Formula	Symmetry	System	Theory	Result	measured
ZrBaO₃	#140	ε_biax = -1.5% in the (001) plane	rVV10	average volume per atom 14.9 A^3/atom	unstrained ZrBaO3 (Pm-3m): volume = 14.73 Å³/atom (diffraction)
In2Al2P3Sb	R3m	-	DFT (PBEsol)	ΔEf -0.26 eV atom⁻¹	-
Mo4STe7	P3m1	-2% uniaxial strain along [0001]	rVV10	strain energy per atom 1.733 meV per atom; uniaxial tensile stress (negative in compression) -1.143 GPa	-
NbOClBr₂	#5	-	B1WC	theoretical energy gap 3.15 eV	-
SnCd₂S₂Te	#156	at the lattice parameters of Cd₂ZnS₂Te	r2SCAN+D3(BJ)	theoretical direct band gap 0.901 eV	-
RbLiO6	C2/m	-	HSE06 hybrid DFT	theoretical energy gap 0.00 eV	-
MoPt2-type Ni₂V	-	ε_biax = -1.6% in the (001) plane	r2SCAN meta-GGA	DOS near EF (about ±0.2 eV) 0.768 states/eV per atom; avg. Fermi velocity vF 3.790 10⁵ m/s; strain energy per atom 8.170 meV per atom; average in-plane stress (tensile positive) -7.616 GPa	-
Tl₃YLa₂Se₆	#12	-	r2SCAN meta-GGA	directionally averaged hole effective mass (harmonic mean) 0.332 m0; highest Γ-point phonon frequency of the simulation cell 168.9 cm-1; mixing enthalpy with respect to R-3m LaTlSe₂ and R-3m YTlSe₂ 4.623 meV per atom	-